Calculated properties

Gallium replacing indium (site 1 of 4) in hexagonal In₂SeS (P6₃mc, no. 186) (1-in-24 replacement) was studied in DD-RSH-CAM, where its theoretical largest E_g near the Fermi energy equals 1.698 eV and its theoretical E_gap (HOMO-LUMO) equals 1.698 eV. A neutral cobalt-site vacancy in a sheet of cobalt(III) chloride (32-site supercell) was studied in HSE06 hybrid DFT, where its theoretical largest E_g near the Fermi energy equals 1.767 eV, its M_tot per cell equals 3 μ_B and its maximum spin magnetic moment on a single atom equals 0.302 μ_B. Within HSE06 hybrid DFT, neutral antisite manganese on the germanium sublattice in a sheet of Mn₂GeI₆ (36-site supercell) (remark: not the ground state) is found to have a theoretical largest E_g near the Fermi energy of 3.628 eV, a theoretical E_gap (HOMO-LUMO) of 3.628 eV, a M_tot per cell of 45 μ_B and a maximum spin magnetic moment on a single atom of 4.720 μ_B. orthorhombic indium tantalate (Cmmm, no. 65) was studied in LC-ωPBE, where its theoretical largest E_g near the Fermi energy equals 9.792 eV and its theoretical E_gap (HOMO-LUMO) equals 9.792 eV. rhombohedral InAl₂N₃ (R3, no. 146) was studied in TASK, where its theoretical largest E_g near the Fermi energy equals 3.120 eV and its theoretical E_gap (HOMO-LUMO) equals 3.120 eV. Within evGW@r²SCAN, a neutral oxygen-site vacancy (site 6 of 6) in rhombohedral ScZn₃AlO₆ (R3m, no. 160) (33-site supercell) is found to have a theoretical largest E_g near the Fermi energy of 3.126 eV and a theoretical E_gap (HOMO-LUMO) of 3.126 eV. Yttrium replacing strontium in orthorhombic perovskite strontium hafnate (Pnma, no. 62) (1-in-8 replacement) was studied in SCAN+rVV10, where its theoretical largest E_g near the Fermi energy equals 4.825 eV and its theoretical E_gap (HOMO-LUMO) equals 0.000 eV. Experiment gives SrHfO3 (Pnma) a band gap of 6.1 eV (film, spectroscopic ellipsometry). Neutral interstitial sulfur in orthorhombic Cd₆SSe₂Te₃ (Pmm2, no. 25) (24-site supercell) was studied in DD-RSH-CAM, where its theoretical largest E_g near the Fermi energy equals 1.844 eV and its theoretical E_gap (HOMO-LUMO) equals 1.844 eV. Tin replacing tellurium in tetragonal Ga₂Se₂Te (I4₁md, no. 109) (1-in-8 replacement) was studied in HSE06 hybrid DFT, where its theoretical largest E_g near the Fermi energy equals 1.414 eV and its theoretical E_gap (HOMO-LUMO) equals 1.414 eV. Cd4Zn3S7 (Imm2) was studied in AM05, where its theoretical largest E_g near the Fermi energy equals 1.521 eV and its theoretical E_gap (HOMO-LUMO) equals 1.521 eV. Within GGA-PBEsol, tellurium replacing sulfur in a sheet of NbS₂H (1-in-18 replacement) is found to have a theoretical largest E_g near the Fermi energy of 2.251 eV and a theoretical E_gap (HOMO-LUMO) of 2.251 eV. Within GW (G0W0@HSE06), tin replacing silicon in rhombohedral HfGe₂Si₃N₈ (R3̄m, no. 166) (1-in-6 replacement) is found to have a theoretical largest E_g near the Fermi energy of 2.656 eV and a theoretical E_gap (HOMO-LUMO) of 2.656 eV. Lead replacing thallium in monoclinic Tl₂TeCl₂Br₄ (C2/m, no. 12) (1-in-8 replacement) was studied in HSE06 hybrid DFT (remark: doubtful: a missing or small moment may come from starting with too little spin, or none), where its theoretical largest E_g near the Fermi energy equals 2.038 eV and its theoretical E_gap (HOMO-LUMO) equals 0.000 eV. triclinic MgCdZn₄Te₆ (P1, no. 1) was studied in r²SCAN+D3(BJ)-ATM, where its theoretical largest E_g near the Fermi energy equals 1.748 eV and its theoretical E_gap (HOMO-LUMO) equals 1.748 eV. Within GGA-PBEsol, Pb substituting for Ga in LiGaI4 (I-4) (1 in 5) is found to have a theoretical largest E_g near the Fermi energy of 1.812 eV and a theoretical E_gap (HOMO-LUMO) of 0.153 eV. Within r2SCAN meta-GGA, chlorine replacing sulfur (site 2 of 3) in wurtz-stannite MgCu₂SiS₄ (1-in-16 replacement) is found to have a theoretical largest E_g near the Fermi energy of 1.109 eV and a theoretical E_gap (HOMO-LUMO) of 1.109 eV. In experiments on undoped MgCu2SiS4 (Pmn21), the optical gap is 3.2 eV (at an unstated temperature, by diffuse reflectance). Within BEEF-vdW, antimony replacing tin (next to 3 Se and 3 Te) in trigonal PbSn₂Se₂Te (P3m1, no. 156) (1-in-8 replacement) is found to have a theoretical largest E_g near the Fermi energy of 0.401 eV and a theoretical E_gap (HOMO-LUMO) of 0.000 eV. orthorhombic MgZnO₂ (Cmmm, no. 65) was studied in HSE06 hybrid DFT, where its theoretical largest E_g near the Fermi energy equals 3.661 eV and its theoretical E_gap (HOMO-LUMO) equals 3.661 eV. As measured, Mg0.5Zn0.5O (alloy) has a band gap of 4.5 eV (film, metastable solid solution). monoclinic Cd₃Zn₂S₃Te₂ (Cm, no. 8) was studied in HSE06 hybrid DFT, where its theoretical largest E_g near the Fermi energy equals 0.790 eV and its theoretical E_gap (HOMO-LUMO) equals 0.790 eV. A neutral C vacancy (site 4 of 8) in TiSi7C8 (Cm) (32-atom cell) was studied in GFN1-xTB (tight binding), where its theoretical largest E_g near the Fermi energy equals 0.361 eV and its theoretical E_gap (HOMO-LUMO) equals 0.000 eV. Within r²SCANh, a neutral gallium-site vacancy (site 3 of 6) in rhombohedral InGa₆P₅As₂ (R3m, no. 160) (42-site supercell) is found to have a theoretical largest E_g near the Fermi energy of 0.871 eV and a theoretical E_gap (HOMO-LUMO) of 0.000 eV. Neutral antisite hafnium on the magnesium sublattice in orthorhombic MgHf₂O₅ (Cmc2₁, no. 36) (32-site supercell) was studied in HISS, where its theoretical largest E_g near the Fermi energy equals 5.036 eV and its theoretical E_gap (HOMO-LUMO) equals 1.754 eV. Chlorine replacing bromine (site 2 of 4) in triclinic AlBr₄ (P1̄, no. 2) (doped with 4.17% chlorine) was studied in HSE06+D3(BJ), where its theoretical largest E_g near the Fermi energy equals 3.532 eV and its theoretical E_gap (HOMO-LUMO) equals 3.532 eV. Within HSE06 hybrid DFT, thallium replacing cadmium (next to 4 Se) in monoclinic Cd₂Zn₂Se₃Te (Pm, no. 6) (doped with 12.5% thallium) (remark: doubtful) is found to have a theoretical largest E_g near the Fermi energy of 0.502 eV.